First-principles data

| compound | symmetry | case | theory | remark | result | expt. |
|---|---|---|---|---|---|---|
| tetragonal Li$_2$LaAlO$_4$ | I-42m | (110) in-plane biaxial strain of +2.4%, no out-of-plane cell relaxation | MACE-MPA-0 (machine-learned potential) | - | energy relative to the unstrained cell 9.190 meV/atom; mean in-plane stress, positive in tension 4.954 GPa | - |
| orthorhombic Hf$_6$CuAg$_5$ | Cmm2 | - | PBEsol | - | bulk modulus 133 GPa | - |
| CuLuS2 | R-3m | - | CAM-B3LYP | - | theoretical band gap 5.14 eV | - |
| rhombohedral InGaY$_2$N$_4$ | R3m | +3.6% strain applied along the [11-20] axis | HSE06 | - | theoretical band gap 1.60 eV | - |
| cubic Na$_3$TeF | Pm-3m | ε$_{biax}$ = -2.4% in the (001) plane | MACE-MPA-0 (machine-learned potential) | without LO-TO splitting | top optical phonon 260 cm-1 | - |
| Ba2P | I4/mmm | - | HSE06 | - | volume 36.0 Å³/atom | - |
| trigonal Li$_2$H$_6$PtO$_6$ | P-3 | ε$_{biax}$ = -1.5% in the (0001) plane | HSE06+D3 | - | lattice constant a 5.231 Å; lattice constant c 4.501 Å; density 4.841 g/cm³; mean distance to the nearest neighbour 1.178 Å; shortest distance from H to its first shell of neighbours 0.972 Å; longest distance from H to its first shell of neighbours 0.972 Å | unstrained Li2H6PtO6 (P-3): a = 5.341 Å |
| monoclinic Ba$_2$Cu$_3$AgO$_4$ | C2/m | +2% strain applied along the [010] axis | DD-RSH-CAM+SOC | - | theoretical band gap 3.56 eV | - |
| orthorhombic Sc$_2$Ni$_2$Si | Immm | - | r²SCAN | - | lowest optical phonon at the zone centre (negative if imaginary) 166.3 cm⁻¹ | - |
| cubic aluminum niobate | F-43m | under an applied pressure of 8 GPa | r2SCAN+D3(BJ)-ATM | - | lowest optical phonon at the zone centre (negative if imaginary) -158.7 cm⁻¹; mean electronic relative permittivity 2.227; long-wavelength refractive index (mean over directions) 1.492; birefringence (extraordinary less ordinary index) 0.000 | - |
| cubic ScTiMo$_4$ | F-43m | - | SCAN | - | volume 17.3 Å³/atom | - |
| monoclinic LaYMo$_2$N$_6$ | Pm | - | HSE06 | - | theoretical band gap 2.24 eV | - |